{"compound": "SnGeS3", "space_group": "P21/c", "experiment": "band gap 2.23 eV", "method": "r2SCAN+rVV10", "theoretical minimum direct band gap [eV]": 1.858}
{"compound": "Cu2S3Zr", "space_group": "C2/m", "method": "BEEF-vdW", "theoretical minimum direct band gap [eV]": 0.729}
{"compound": "LiC2HO2(010) slab", "space_group": "P-1", "system": "9.4 Å thick film", "method": "HSE06", "theoretical minimum direct band gap [eV]": 4.819}
{"compound": "MgSiPAs", "space_group": "Cc", "system": "(010) surface, 4.1 Å film", "method": "mTASK", "theoretical minimum direct band gap [eV]": 2.195}
{"compound": "CaPb2Te3(010) slab", "space_group": "Immm", "system": "12.8 Å thick film", "method": "r2SCAN+rVV10", "theoretical minimum direct band gap [eV]": 1.576}
{"compound": "BiO4V", "space_group": "C2", "method": "HSE06", "theoretical minimum direct band gap [eV]": 4.485}
{"compound": "imiterite Ag2HgS2", "method": "HSEsol", "theoretical minimum direct band gap [eV]": 1.393}
{"compound": "GeTe2(110) slab", "space_group": "I-42d", "system": "16.4 Å thick film", "method": "HSEsol+SOC", "theoretical minimum direct band gap [eV]": 0.698}
{"compound": "Ba2CaMoO6", "space_group": "C2/m", "system": "(010) surface, 11.7 Å film", "method": "PBEsol", "theoretical minimum direct band gap [eV]": 2.292}
{"compound": "F4La2S2Sr", "space_group": "I4/mmm", "method": "PBEsol", "theoretical minimum direct band gap [eV]": 1.668}
{"compound": "F2O2U", "space_group": "R-3m", "system": "2D slab, 4-layer stack", "method": "HSE06+D3(BJ)", "theoretical minimum direct band gap [eV]": 5.009, "harmonic mean of the directional hole effective masses [m0]": 5.367}
{"compound": "CGe6Si(11-20) slab", "space_group": "R3m", "system": "7.6 Å thick film", "method": "rev-vdW-DF2", "theoretical minimum direct band gap [eV]": 0.305}
{"compound": "O4Sc4Se4Ti", "space_group": "C2/m", "method": "HSE06", "theoretical minimum direct band gap [eV]": 0.790}
{"compound": "La6PtSe5(010) slab", "space_group": "C2/m", "system": "6.4 Å thick film", "method": "HSE06", "theoretical minimum direct band gap [eV]": 0.380}
{"compound": "Fr2RbLuF6", "space_group": "Fm-3m", "system": "(110) surface, 10.2 Å film", "method": "HSE06", "theoretical minimum direct band gap [eV]": 6.854}
{"compound": "CaMgSbI", "space_group": "R-3m", "system": "sheet, 2 layers", "method": "r2SCAN+D3(BJ)-ATM+SOC", "theoretical minimum direct band gap [eV]": 2.434}
{"compound": "Li2BaCaP2", "space_group": "P-3m1", "system": "(11-20) surface, 8.8 Å film", "method": "LDA", "theoretical minimum direct band gap [eV]": 1.203}
{"compound": "Mg2NF", "space_group": "I41/amd", "system": "(110) surface, 5.9 Å film", "method": "HSEsol", "theoretical minimum direct band gap [eV]": 1.859}
{"compound": "F2HTl", "system": "film with its surfaces parallel to the (100) planes, thickness ≈ 9 Å, indices referred to the ordered cell", "method": "sX-LDA", "theoretical minimum direct band gap [eV]": 4.332}
{"compound": "K2Li2SnTe4", "system": "film with its surfaces parallel to the (110) planes, thickness ≈ 9 Å, indices referred to the ordered cell", "method": "HSE06", "theoretical minimum direct band gap [eV]": 2.233}
{"compound": "ordered Mg0.4Zn0.6S", "space_group": "Imm2", "method": "HSE06", "theoretical minimum direct band gap [eV]": 3.636}
{"compound": "K2Ni3Se4", "space_group": "Fddd", "method": "HSE06", "theoretical minimum direct band gap [eV]": 1.896}
{"compound": "Bi3SbTe6(010) slab", "space_group": "P21/m", "system": "4.3 Å thick film", "method": "HSE06", "theoretical minimum direct band gap [eV]": 1.720}
{"compound": "Al3In2P3Sb2(11-20) slab", "space_group": "R3m", "system": "6.2 Å thick film", "method": "HSE06", "theoretical minimum direct band gap [eV]": 0.782}